formula  space group  case  method  remark  calculated direct band gap [eV]  measured
SnO  P4/nmm  lattice parameters set to PbO values  LDA  -  1.804  unstrained SnO (P4/nmm): smallest direct gap = 2.27 eV
Ti3SiO8  C2/m  -  HSEsol  -  2.933  -
ordered Mg0.25Zn0.75O  Cm  ε_biax = -1.5% in the (100) plane  PBE  -  1.212  Mg0.25Zn0.75O (alloy, wurtzite, P63mc): band gap = 3.8 eV (film, 300 K, optical absorption)
ScGaN2  R-3m  +1% biaxial strain in the (0001) plane  LDA  -  2.762  -
Zr3Si3N8  C2  -  HSE06@PBE  -  2.855  -
HfZrO4  Pc  -  r2SCAN  -  4.671  -
tetragonal ZrOS  P4/nmm  -  GW (G₀W₀@PBE)  -  1.699  -
ordered Ga0.5In0.5N  P3m1  -  HSE06  -  1.257  Ga0.5In0.5N (alloy, wurtzite, P63mc): band gap = 1.75 eV (film, 295 K, optical absorption)
SnSiO4  Cmmm  +1.5% biaxial strain in the (010) plane, other dimensions held  HSE06  -  3.253  -
AgNbO3  Pm-3m  -  PBEsol  -  1.527  AgNbO3 (Pbcm): band gap = 2.8 eV (polycrystal, UV-vis absorption)
SrTiO3  R3m  ε_biax = +1.5% in the (11-20) plane  LDA  doubtful: the cells may differ in a second way, such as a distortion that only some of them made, so their differences needn't come from the stated change  2.264  unstrained SrTiO3 (Pm-3m): smallest direct gap = 3.74 eV (photoelectrolysis quantum efficiency)
Sr2ZrTiO6  Amm2  -  HSEsol  -  3.884  -
Sn3PO4F3  R3  ε_biax = +0.5% in the (0001) plane  HSE06@PBE  -  5.050  unstrained Sn3PO4F3 (R3): band gap = 4.31 eV (powder, 295 K, diffuse reflectance)
ordered Ga0.5Al0.5N  Cm  ε_biax = -2% in the (100) plane  PBE0@PBE  -  5.107  -
Mg2ZrO4  Imma  [010] axis strained uniaxially by +3%  PBEsol  -  3.976  -
MgP2SnS6  -  2D sheet, in-plane strain: +1.6%, biaxial  r2SCAN  -  2.696  -
O3-NaRhO2  -  ε_biax = -0.75% in the (0001) plane  r2SCAN  -  1.862  unstrained NaRhO2 (R-3m): band gap = 1.8 eV (298 K, UV-vis diffuse reflectance)
BaSrZr2O6  Amm2  shear strain of +1.12% between the [100] and [010] directions  PBEsol  -  3.446  -
ordered Mg0.5Zn0.5O  P-4m2  -  HSE03  -  3.456  Mg0.5Zn0.5O (alloy, P63mc): band gap = 4.5 eV (film)
ordered Ge1.5Si1.5N4  C2  [001] axis strained uniaxially by +1.2%  HSE06@PBE  -  4.823  -
Cu2O  Pn-3m  -  PBEsol+D3  -  0.541  band gap = 2.17 eV (cubic, 298 K)
zinc-blende BeS  F-43m  -2% uniaxial strain along [001]  PBE+D3(BJ)  -  5.642  -
CaTiO3  Pm-3m  lattice parameters set to SrTiO3 values  GW (G₀W₀@PBE)  -  3.656  unstrained CaTiO3 (orthorhombic perovskite, Pnma): smallest direct gap = 3.5 eV (Gamma-Gamma, approximate)
CuP2SbSe6  P-31c  +0.8% biaxial strain in the (11-20) plane  PBE+D3(BJ)  -  0.543  -
LaYO3  P3m1  at 5 GPa  GW (G₀W₀@PBE)  -  6.248  -
Ga4N3P  Imm2  -  MS2  -  0.375  -
Ca2SbTaO6  I4/m  at 4 GPa  HSE03  -  2.306  -
Cs2PbSnBr6  Fm-3m  -  r2SCAN  -  1.311  -
CaCdGeP2  P6_3mc  [11-20] axis strained uniaxially by -2%  HSE06  -  0.378  -
BaTi2SnO6  P4/mmm  -  PBEsol  -  1.501  -
rock-salt CaSe  -  -  GW (G₀W₀@PBEsol)  -  4.498  smallest direct gap = 4.9 eV (at an unstated temperature)
GaAl2P3  Cm  -  r2SCAN  -  2.143  -